In3STe2 in #164 by GGA-PBEsol => volume 26.7 Å³ per atom
TiVC in #160 by MACE-MPA-0 (machine-learned potential) => shear modulus (Hill average) 33.75 GPa, Young's modulus (Hill average) 95.07 GPa, elastic constant C11 305.1 GPa, elastic constant C12 122.7 GPa, elastic constant C13 112.9 GPa, elastic constant C33 259.0 GPa
Mo2TaWN2 in #99 by GGA-PBEsol (remark: without LO-TO splitting) => highest zone-center phonon 610 cm⁻¹
NiCu2Hg in #123 by GGA-PBEsol => elastic Debye temperature 309.5 K
calcite-type zinc(II) carbonate, at p = 5 GPa by GGA-PBEsol => elastic constant C33 178.3 GPa, elastic constant C44 51.81 GPa, Poisson's ratio (Hill average) 0.325, longitudinal speed of sound in a polycrystal 7.185 km/s, transverse speed of sound in a polycrystal 3.663 km/s, elastic Debye temperature 587.5 K
wurtzite boron nitride, at p = 6 GPa by PBE0 => computed smallest direct gap 10.78 eV; vs measured: BN (hexagonal (layered), P63/mmc): smallest direct gap = 6.42 eV (film, 300 K, photocurrent excitation spectroscopy)
MgCdS2 in #115 by GGA-PBEsol => lowest optical phonon at the zone centre (negative if imaginary) 80.95 cm⁻¹, mean lattice thermal conductivity at 300 K 10.92 W/(m K), lattice thermal conductivity across the c axis at 300 K 12.01 W/(m K), lattice thermal conductivity along the c axis at 300 K 8.743 W/(m K), mean lattice thermal conductivity at 300 K with a single isotope of each element 11.24 W/(m K)
GeC (germanium carbide) in #166, +2% [1-100] uniaxial strain by GFN1-xTB (tight binding) => hole mass (harmonic mean over directions) 0.241 m_e, energy relative to the unstrained cell 3.964 meV/atom, uniaxial stress, positive in tension 4.863 GPa